r2SCAN predicts that Li2BaSiO4 (lithium barium orthosilicate) in I-42m, no. 121 has a density of 4.09 g/cm³, an energy above competing phases of 51 meV/atom and a cohesive energy of 5.47 eV/atom.
a Pourbaix diagram (r2SCAN+rVV10, with tabulated energies of ions and oxides) gives RbMo3Te3 in P6_3/m, no. 176 a share of its atoms other than O and H that dissolve or leave as gas at pH 0 and 0 V of 57 % and a volume of the solids with oxygen that it turns into at pH 0 and 0 V, over its own of 0.0.
PBE gives ScTa4B4C in Immm a magnetic moment of 0.00 μB/atom.
r2SCAN predicts that Ca2B6O11 (dicalcium hexaborate) in P4bm, no. 100 has a volume of 8.7 Å³/atom.